{"formula": "TaN", "sg": "P63/mmc", "case": "dilute Cu solute", "xc": "r2SCAN meta-GGA", "Cu solution energy E_sol [eV]": 2.44, "solution energy of Cu referenced to its chemical potential at saturation [eV]": 2.44, "ΔV_rel(Cu) [Å³]": -1.7, "heat of solution at saturation minus that from the element [eV]": 0.00}
{"formula": "LaSiAsO₆", "sg": "P312, No. 149", "xc": "r2SCAN meta-GGA", "bulk modulus [GPa]": 180}
{"formula": "La5Sm3O12", "sg": "P3m1", "case": "O vacancy", "xc": "the study of a defect (r2SCAN, against HSE06's band edges)", "mid-gap defect formation enthalpy ΔHf(V_O) under extreme oxygen-poor growth conditions [eV]": -2.24}
{"formula": "Cs₂Mg₅(BF₄)₁₂", "sg": "P1̄, No. 2", "xc": "r2SCAN meta-GGA", "fraction of the Wulff shape covered by the predominant {hkl} family [%]": 64, "degree of flatness of the equilibrium particle shape": 3.49, "particle elongation (Gibbs–Wulff construction)": 1.05, "formation energy of a 5 nm nanoparticle [eV atom⁻¹]": -3.257}
{"formula": "Tb₂Te₂S", "sg": "R3̄m, No. 166", "xc": "HSE06+D3", "crystallographic density Dx [g/cm3]": 7.04, "decomposition energy (negative if stable) [meV atom⁻¹]": 188}
{"formula": "BaMg(PO₄)F", "sg": "P2₁/c, No. 14", "xc": "r2SCAN meta-GGA", "rigidity modulus [GPa]": 28, "Young's modulus E [GPa]": 72}
{"formula": "CsUVO6", "sg": "P21/c", "xc": "r2SCAN meta-GGA", "average volume per atom [Å3/atom]": 17.6, "measured": "volume 17.31 Å³/atom (diffraction)"}
{"formula": "CASN", "sg": "Cc, No. 9", "case": "(100) facet", "xc": "r2SCAN meta-GGA", "remark": "may be polar", "surface energy per unit area [J/m^2]": 2.06}
{"formula": "MnSi₂O₆", "sg": "C2/c, No. 15", "xc": "r2SCAN meta-GGA", "average volume per atom [Å3/atom]": 10.8}
{"formula": "Fe₅Zn", "sg": "P4/mmm, No. 123", "xc": "r2SCAN meta-GGA", "rigidity modulus [GPa]": 55, "Young's modulus E [GPa]": 149}
{"formula": "YThN₂", "sg": "R3̄m, No. 166", "xc": "r2SCAN meta-GGA", "formation energy per atom [eV atom⁻¹]": -1.82}
{"formula": "HgAl₂F₆", "sg": "Fd3̄m, No. 227", "xc": "DD-RSH-CAM with spin-orbit coupling", "calculated band gap [eV]": 6.21}